Simulation summary

PtNi2Si4 in #166 (under 3 GPa pressure) was studied in r2SCAN, where its volumetric strain equals -1.584 %.

Within r2SCAN, LiNbO3-type ZnGeO3 in #161 (shear strain of +3.6% between the [1-100] and [11-20] directions) is found to have an energy difference ΔE with respect to the unstrained lattice of 4.729 meV per atom and a shear stress τ of 4.431 GPa.

Within vdW-DF3-opt2, LaYInGa in #99 is found to have a theoretical band gap of 0.00 eV.

HfTi2C3 in #164 (under 5 GPa pressure) was studied in PBEsol, where its volumetric strain equals -2.391 %.

Within AM05, Fe3GaAl2 in #123 (-2.4% isotropic strain within the (001) plane) is found to have a net spin moment of 0.35 μB/atom.

CdI2-type SiS2 was studied in BEEF-vdW (remark: without LO-TO splitting), where its maximum zone-center phonon frequency (no LO-TO splitting) equals 564 cm^-1. When SiS2 (bulk chain structure of edge-sharing tetrahedra, Ibam) is measured, the highest zone-centre phonon is 630 cm⁻¹ (Raman).

ordered Ta0.5Nb0.5SiC2 in #156 (-1.5% isotropic strain within the (10-10) plane) was studied in HSE06, where its DOS within ~0.2 eV of E_F equals 0.282 states/eV per atom, its energy difference ΔE with respect to the unstrained lattice equals 7.836 meV per atom and its mean in-plane stress (negative in compression) equals -7.103 GPa.

Within r2SCAN, La2GaAl2Sn in #38 is found to have a volume of 25.8 Å^3/atom.